compound	symmetry	functional	theoretical E_gap [eV]	expt.
TlSbSe2	#160	r2SCAN meta-GGA	0.41	TlSbSe2 (monoclinic, P21): band gap = 0.82 eV (single crystal)
tetragonal bismuth cobaltite	#99	HSE06 hybrid DFT	3.02	band gap = 1.7 eV (tetragonal perovskite, powder, soft X-ray emission and absorption)
Ba2FeH6	Fm-3m	DFT (PBE)	1.03	-
Zr3Lu2O9	#5	HSE06 hybrid DFT	5.59	-
Cu2MgGeSe4	I-4	HSE06 hybrid DFT	1.30	-
CuAu-type copper gallium sulfide	-	HSE06 hybrid DFT	1.74	CuGaS2 (I-42d): band gap = 2.53 eV (with an exciton binding energy of 29 meV added, extrapolated to 0 K, by photoluminescence, on a single crystal)
InBiCs2I6	#225	HSE06 hybrid DFT	0.70	-
lithium tantalate	#52	r2SCAN meta-GGA	3.68	LiTaO3 (R3c): band gap = 4.8 eV
HfSr2GeO6	#127	DD-r²SCANH with spin-orbit coupling	5.22	-
AlBO3	Pbca	HSE06 hybrid DFT	8.45	-
Ag2SrC2O6	#166	r2SCAN meta-GGA	1.77	-
Cu3Si2Te2O13	#2	r²SCAN+D4	1.67	-